{"compound": "Ta52AlSe27", "space_group": "I4, no. 79", "method": "r2SCAN+D4", "theoretical band gap Eg [eV]": 0.00}
{"compound": "Al2GeSiS6", "space_group": "Cc", "method": "r2SCAN+rVV10", "theoretical band gap Eg [eV]": 3.01}
{"compound": "Ga2MgGeO6", "space_group": "R3, no. 146", "method": "HSE06 hybrid DFT", "theoretical band gap Eg [eV]": 4.82}
{"compound": "CdSrS2", "space_group": "R-3m, no. 166", "method": "G0W0 with spin-orbit coupling", "theoretical band gap Eg [eV]": 3.53}
{"compound": "Zn14Ni2Si17P31", "space_group": "P2, no. 3", "method": "r2SCANh", "theoretical band gap Eg [eV]": 0.57}
{"compound": "NbTi4Se8", "space_group": "P-3m1, no. 164", "method": "r2SCAN meta-GGA", "theoretical band gap Eg [eV]": 0.00}
{"compound": "Ga2Zn3GeSe4S4", "space_group": "P-4, no. 81", "method": "HSE06 hybrid DFT", "theoretical band gap Eg [eV]": 2.15}
{"compound": "SiPCl", "space_group": "P63", "method": "r2SCAN meta-GGA", "theoretical band gap Eg [eV]": 3.03}
{"compound": "V2Cr2Tl3RbCl10F2", "space_group": "P1, no. 1", "method": "HSE06 hybrid DFT", "theoretical band gap Eg [eV]": 2.95}
{"compound": "Y2Ca3O6", "space_group": "P-3m1, no. 164", "method": "HSE06 hybrid DFT", "theoretical band gap Eg [eV]": 5.38}
{"compound": "Ti30PaC31", "space_group": "R-3, no. 148", "method": "r2SCAN meta-GGA", "theoretical band gap Eg [eV]": 0.00}
{"compound": "NaPtGa2", "space_group": "R-3m", "method": "r2SCAN meta-GGA", "theoretical band gap Eg [eV]": 0.00}
{"compound": "Sn10In12Mg2PTe23", "space_group": "Imm2, no. 44", "method": "r2SCAN meta-GGA", "theoretical band gap Eg [eV]": 0.00}
{"compound": "TlGeCl3", "space_group": "P212121", "method": "HSE06 hybrid DFT", "theoretical band gap Eg [eV]": 3.74}
{"compound": "Cs2GeSb2", "space_group": "C2/c, no. 15", "system": "start: r²SCAN", "method": "GW (G0W0@r2SCAN)", "theoretical band gap Eg [eV]": 1.38}
{"compound": "Th5LaK2O11N", "space_group": "Pm, no. 6", "method": "HSE06 hybrid DFT", "theoretical band gap Eg [eV]": 4.10}
{"compound": "Cu2LiPS4", "space_group": "Pnma, no. 62", "method": "HSE06+D3", "theoretical band gap Eg [eV]": 2.65}
{"compound": "wurtzite-derived β-GaCuO2", "method": "HSE06 hybrid DFT", "theoretical band gap Eg [eV]": 1.21, "expt.": "band gap = 1.47 eV (powder, diffuse reflectance absorption edge)"}
{"compound": "Mo6AlMg2BiO24", "space_group": "Pc, no. 7", "method": "HSE06 hybrid DFT", "theoretical band gap Eg [eV]": 3.12}
{"compound": "Ag3SiTe3", "space_group": "P-3", "method": "HSE06 hybrid DFT", "theoretical band gap Eg [eV]": 1.14}
{"compound": "HfWSe4Cl2", "space_group": "C2", "method": "DD-RSH-CAM with spin-orbit coupling", "theoretical band gap Eg [eV]": 1.33}
{"compound": "Hg5PdMo4Nb2C4", "space_group": "P-3m1, no. 164", "method": "r2SCAN meta-GGA", "theoretical band gap Eg [eV]": 0.00}
{"compound": "Ca5Ge2Po2", "space_group": "Cmce, no. 64", "method": "r2SCAN meta-GGA", "theoretical band gap Eg [eV]": 1.21}
{"compound": "K4Ga2O3(O2)2", "space_group": "P-1", "method": "HSE06 hybrid DFT", "theoretical band gap Eg [eV]": 4.12}